{"compound": "Cu5Ge2", "space_group": "Cmcm", "system": "interstitial O", "method": "r2SCAN meta-GGA", "remark": "sensitive to the k-mesh, with the framework broken", "binding energy of one added O atom [eV]": 0.72}
{"compound": "Pd20Sb7", "space_group": "R-3, no. 148", "method": "r2SCAN+rVV10", "calculated band gap [eV]": 0.0}
{"compound": "C14 Al2Zr (10-12)", "space_group": "P6_3/mmc, no. 194", "method": "r2SCAN meta-GGA", "surface energy [J/m²]": 1.9}
{"compound": "NbO2F", "space_group": "Cc, no. 9", "method": "r2SCAN meta-GGA", "calculated band gap [eV]": 2.8, "observed": "NbO2F (alloy, Pm-3m): band gap = 3.29 eV (UV-vis diffuse reflectance)"}
{"compound": "WRh2", "space_group": "Pnma", "method": "r2SCAN meta-GGA", "bulk modulus [GPa]": 311}
{"compound": "marcasite-type RuSb2", "space_group": "Pnnm, no. 58", "method": "r2SCAN+rVV10", "density [g/cm³]": 8.97, "cohesive energy [eV/atom]": 4.39, "observed": "density = 9.063 g/cm³ (loellingite, 298 K)"}
{"compound": "Li2Sn", "space_group": "Cmcm", "method": "r2SCAN meta-GGA", "density [g/cm³]": 3.94, "energy above competing phases [meV/atom]": 6, "cohesive energy [eV/atom]": 2.55, "states at Fermi level [per eV per atom]": 0.16}
{"compound": "Ca8Mg8(AsO4)7(PO4)F8", "space_group": "C2", "system": "(001) surface", "method": "r2SCAN meta-GGA", "remark": "may be polar", "surface energy [J/m²]": 1.2}
{"compound": "PdSbSe", "space_group": "P2_13, no. 198", "method": "r2SCAN meta-GGA", "density [g/cm³]": 7.82, "energy above competing phases [meV/atom]": -71, "cohesive energy [eV/atom]": 3.49, "states at Fermi level [per eV per atom]": 0.42, "observed": "density = 8.09 g/cm³ (milotaite, calculated from X-ray cell)"}
{"compound": "InAsSe3", "space_group": "Cmc2_1, no. 36", "system": "fluorine interstitial", "method": "r2SCAN+rVV10, against HSE06's band edges", "defect's donor level, below the conduction-band bottom [eV]": 0.83, "defect's acceptor level, above the valence-band top [eV]": 0.39, "defect's deepest level, from the nearer band edge [eV]": 0.39}
{"compound": "In6Ni4Dy", "space_group": "P-6m2, no. 187", "method": "r2SCAN meta-GGA", "volume [Å³ per atom]": 18}
{"compound": "Ni2La2Sr2TlO9", "space_group": "Fmm2, no. 42", "method": "r2SCAN meta-GGA", "energy of formation [eV per atom]": -2.4}
{"compound": "TiSe", "space_group": "P6_3/mmc, no. 194", "method": "DFT-LDA", "volume [Å³ per atom]": 16, "observed": "volume = 17.06 Å³/atom (diffraction)"}
{"compound": "Cu2GeSeS2", "space_group": "Cc", "system": "(010) surface", "method": "r2SCAN meta-GGA", "surface energy [J/m²]": 0.5}
{"compound": "GdCuZn2", "space_group": "Cmcm", "method": "r2SCAN+rVV10", "bulk modulus [GPa]": 90}
{"compound": "ZnCu3Sr3", "space_group": "Cmcm, no. 63", "method": "r2SCAN meta-GGA", "energy of formation [eV per atom]": -0.1}
{"compound": "ZnBe2Te3", "space_group": "Imm2", "method": "HSE06 hybrid DFT", "calculated band gap [eV]": 2.7}
{"compound": "V2AlB6", "space_group": "P6/mmm", "method": "r2SCAN meta-GGA", "shear modulus [GPa]": 192, "Young's modulus [GPa]": 458}
{"compound": "HfSc2S4", "space_group": "C2/m, no. 12", "method": "r2SCAN+rVV10", "mean surface energy of the equilibrium shape [J/m²]": 0.72, "share of the equilibrium shape on its main form of face [%]": 62, "flatness of the equilibrium shape": 1.17, "elongation of the equilibrium shape": 1.02, "sphericity of the equilibrium shape": 0.83, "formation energy of a 5 nm particle [eV per atom]": -1.926}
{"compound": "Tl2TiO3", "space_group": "Pnma", "method": "r2SCAN+rVV10", "net moment [μB per atom]": 0.0}
{"compound": "Hf4C3N", "space_group": "R-3m, no. 166", "system": "isolated Mo solute atom", "method": "r2SCAN meta-GGA", "heat of solution of Mo [eV]": 0.26, "heat of solution of Mo at saturation [eV]": 0.58, "change of volume by one atom of Mo [Å³]": -4.7}
{"compound": "TiNaKO3", "space_group": "Cmcm, no. 63", "method": "HSE06 hybrid DFT", "energy of formation [eV per atom]": -2.5}
{"compound": "chalcopyrite CdGeAs2", "space_group": "I-42d", "method": "r2SCAN meta-GGA", "volume [Å³ per atom]": 25}
{"compound": "Ga2Cu2Ba", "space_group": "C2/m, no. 12", "method": "r2SCAN meta-GGA", "calculated band gap [eV]": 0.0}